DFT results

| formula | symmetry | case | method | remark | result | measured |
|---|---|---|---|---|---|---|
| SnSi11 | C222, #21 | -0.8% biaxial strain in the (001) plane | r²SCAN | doubtful | energy relative to the unstrained cell 1.492 meV/atom | - |
| Hf2TiNbN4 | Pmmm, #47 | -2% biaxial strain in the (100) plane | PET-OMat-S (machine-learned potential) | - | volume 10.8 Å³ per atom | - |
| alpha-Ta5Si3 | I4/mcm, #140 | -1% biaxial strain in the (001) plane | LDA | - | density of states within about 0.4 eV of the Fermi level 0.357 states/eV per atom; energy relative to the unstrained cell 4.410 meV/atom; mean in-plane stress, positive in tension -4.613 GPa | - |
| Pb2ZrSnO6 | P4/mmm, #123 | - | LDA | - | formation energy -2.26 eV per atom | - |
| TiO2 | P6_222, #180 | - | LDA | - | calculated smallest direct gap 3.453 eV | TiO2 (anatase, I41/amd): smallest direct gap 3.98 eV (experiment quoted from earlier work) |
| MnFeCo | I4mm, #107 | +1.12% shear strain between [100] and [001] | GGA-PBE | doubtful | magnetic moment 0.46 μB per atom | - |
| Ga4Se3S | P3m1 | +2% uniaxial strain along [1-100] | PBEsol+D3(BJ) | - | calculated band gap 0.67 eV | - |
| Ca2PI | R-3m | +2.4% uniaxial strain along [11-20] | GGA-PBE | - | lowest optical phonon at the zone centre (negative if imaginary) 57.06 cm⁻¹; mean electronic relative permittivity 5.898; long-wavelength refractive index (mean over directions) 2.429 | - |